Simulation summary

Calculations on 1T-niobium diselenide with rev-vdW-DF2 yield a volume of 21.6 Å³/atom. Measurements on NbSe2 (P-6m2) find a volume of 21.56 Å³/atom (diffraction).
Calculations on Zr3TiSb4 (P-3m1, #164) with DFT (LDA) yield a density of states within about 0.4 eV of the Fermi level of 0.579 states/eV per atom.
With PET-OMAD-S (machine-learned potential), we obtain for Cd6SSe2Te3 (Pmm2, #25) an energy of formation of -0.46 eV/atom.
Calculations on TaNb5Mo6 (Immm) with SevenNet-0 (machine-learned potential) yield a lowest optical phonon at the zone centre (negative if imaginary) of 44.61 cm⁻¹.